Computed values

crystal & symmetry & method & result & observed \\
\hline
Sr$_{2}$Ge (distrontium germanide) & Fm$\bar{3}$m & AFQMC on the volume (with the RPA's size correction and r2SCAN's curve) & AFQMC equilibrium volume 36.65 Å³ per atom; bulk modulus from auxiliary-field quantum Monte Carlo 31 GPa & Sr2Ge (Pnma): volume 33.67 Å³/atom (diffraction) \\
MgWN$_{2}$ & R3m & AFQMC on the volume (with the RPA's size correction) & AFQMC equilibrium volume 9.78 Å³ per atom; relative change in cell volume on going from DFT to auxiliary-field QMC 0.0 %; bulk modulus from auxiliary-field quantum Monte Carlo 253 GPa & - \\
α-beryllium hydride & - & AFQMC on the volume (with the RPA's size correction and r2SCAN's curve) & AFQMC equilibrium volume 7.73 Å³ per atom & volume 8.09 Å³/atom (diffraction) \\
MgAlNbWN4 & Pmma & AFQMC on the volume (with the RPA's size correction) & AFQMC equilibrium volume 9.53 Å³ per atom; relative change in cell volume on going from DFT to auxiliary-field QMC -0.2 %; bulk modulus from auxiliary-field quantum Monte Carlo 295 GPa & - \\
Mg$_{3}$GaN$_{3}$ & P2/m & AFQMC on the volume (with the RPA's size correction) & AFQMC equilibrium volume 12.23 Å³ per atom; relative change in cell volume on going from DFT to auxiliary-field QMC 0.8 %; bulk modulus from auxiliary-field quantum Monte Carlo 132 GPa & - \\
AlAsO$_{4}$ (aluminum arsenate) & P$\bar{4}$2$_{1}$m & AFQMC on the volume (with the RPA's size correction) & AFQMC equilibrium volume 8.91 Å³ per atom; relative change in cell volume on going from DFT to auxiliary-field QMC -0.4 %; bulk modulus from auxiliary-field quantum Monte Carlo 233 GPa & AlAsO4 (P3121): volume 13.63 Å³/atom (293 K, diffraction); AlAsO4 (trigonal, P3121): bulk modulus 36 GPa \\
PbBi$_{2}$MgO$_{8}$ & P$\bar{1}$ & AFQMC on the volume (with the RPA's size correction) & AFQMC equilibrium volume 12.89 Å³ per atom; relative change in cell volume on going from DFT to auxiliary-field QMC -2.5 %; bulk modulus from auxiliary-field quantum Monte Carlo 137 GPa & - \\
half-Heusler LiMgBi & - & AFQMC on the volume (with the RPA's size correction) & AFQMC equilibrium volume 25.42 Å³ per atom; relative change in cell volume on going from DFT to auxiliary-field QMC -0.9 %; bulk modulus from auxiliary-field quantum Monte Carlo 37 GPa & - \\
zircon-type scandium phosphate & - & AFQMC on the volume (with the RPA's size correction) & AFQMC equilibrium volume 10.42 Å³ per atom; relative change in cell volume on going from DFT to auxiliary-field QMC -0.7 %; bulk modulus from auxiliary-field quantum Monte Carlo 169 GPa & volume 10.50 Å³/atom (diffraction) \\
Al2GeO5 & C2/c & AFQMC on the volume (with the RPA's size correction) & AFQMC equilibrium volume 9.07 Å³ per atom; relative change in cell volume on going from DFT to auxiliary-field QMC 0.7 %; bulk modulus from auxiliary-field quantum Monte Carlo 229 GPa & - \\
ScNbO4 & I41md & AFQMC on the volume (with the RPA's size correction) & AFQMC equilibrium volume 11.80 Å³ per atom; relative change in cell volume on going from DFT to auxiliary-field QMC -0.8 %; bulk modulus from auxiliary-field quantum Monte Carlo 200 GPa & - \\
SrI$_{2}$ (strontium iodide) & P4$_{2}$/mnm & AFQMC on the volume (with the RPA's size correction) & AFQMC equilibrium volume 47.63 Å³ per atom; relative change in cell volume on going from DFT to auxiliary-field QMC -3.2 %; bulk modulus from auxiliary-field quantum Monte Carlo 20 GPa & SrI2 (Pbca): volume 41.18 Å³/atom (diffraction) \\
Ac$_{2}$MgTiO$_{6}$ & R$\bar{3}$ & AFQMC on the volume (with the RPA's size correction) & AFQMC equilibrium volume 12.64 Å³ per atom; relative change in cell volume on going from DFT to auxiliary-field QMC -0.4 %; bulk modulus from auxiliary-field quantum Monte Carlo 159 GPa & - \\
wurtzite AlN & P63mc & AFQMC on the volume (with the RPA's size correction) & AFQMC equilibrium volume 10.52 Å³ per atom; relative change in cell volume on going from DFT to auxiliary-field QMC 1.2 %; bulk modulus from auxiliary-field quantum Monte Carlo 208 GPa & volume 10.43 Å³/atom (diffraction), bulk modulus 208 GPa (wurtzite, powder, high-pressure XRD) \\
BeWN$_{2}$ & R3m & AFQMC on the volume (with the RPA's size correction and r2SCAN's curve) & AFQMC equilibrium volume 8.83 Å³ per atom; bulk modulus from auxiliary-field quantum Monte Carlo 307 GPa & - \\
zircon-type ZrSiO$_{4}$ & - & AFQMC on the volume (with the RPA's size correction and r2SCAN's curve) & AFQMC equilibrium volume 10.85 Å³ per atom; bulk modulus from auxiliary-field quantum Monte Carlo 230 GPa & volume 10.99 Å³/atom (diffraction), bulk modulus 233.3 GPa (zircon, 293 K, resonant ultrasound spectroscopy) \\
SrCd$_{2}$O$_{3}$ & P$\bar{3}$m1 & AFQMC on the volume (with the RPA's size correction) & AFQMC equilibrium volume 14.06 Å³ per atom; relative change in cell volume on going from DFT to auxiliary-field QMC -1.1 %; bulk modulus from auxiliary-field quantum Monte Carlo 140 GPa & - \\
MgBePN$_{3}$ & Cc & AFQMC on the volume (with the RPA's size correction) & AFQMC equilibrium volume 9.20 Å³ per atom; relative change in cell volume on going from DFT to auxiliary-field QMC 0.3 %; bulk modulus from auxiliary-field quantum Monte Carlo 196 GPa & - \\
ThScAu$_{2}$InSn & P$\bar{4}$m2 & AFQMC on the volume (with the RPA's size correction and r2SCAN's curve) & AFQMC equilibrium volume 24.53 Å³ per atom; bulk modulus from auxiliary-field quantum Monte Carlo 109 GPa & - \\
ZnBe$_{3}$P$_{2}$N$_{6}$ & P1 & AFQMC on the volume (with the RPA's size correction) & AFQMC equilibrium volume 8.48 Å³ per atom; relative change in cell volume on going from DFT to auxiliary-field QMC 0.4 %; bulk modulus from auxiliary-field quantum Monte Carlo 210 GPa & - \\
Mg3Be4ON4 & R-3m & AFQMC on the volume (with the RPA's size correction) & AFQMC equilibrium volume 7.92 Å³ per atom; relative change in cell volume on going from DFT to auxiliary-field QMC 0.8 %; bulk modulus from auxiliary-field quantum Monte Carlo 192 GPa & - \\
antifluorite rubidium telluride & - & AFQMC on the volume (with the RPA's size correction) & AFQMC equilibrium volume 50.47 Å³ per atom; relative change in cell volume on going from DFT to auxiliary-field QMC -0.5 %; bulk modulus from auxiliary-field quantum Monte Carlo 16 GPa & - \\
CsAgMoS$_{4}$ & I$\bar{4}$ & AFQMC on the volume (with the RPA's size correction and r2SCAN+rVV10's curve) & AFQMC equilibrium volume 27.28 Å³ per atom & - \\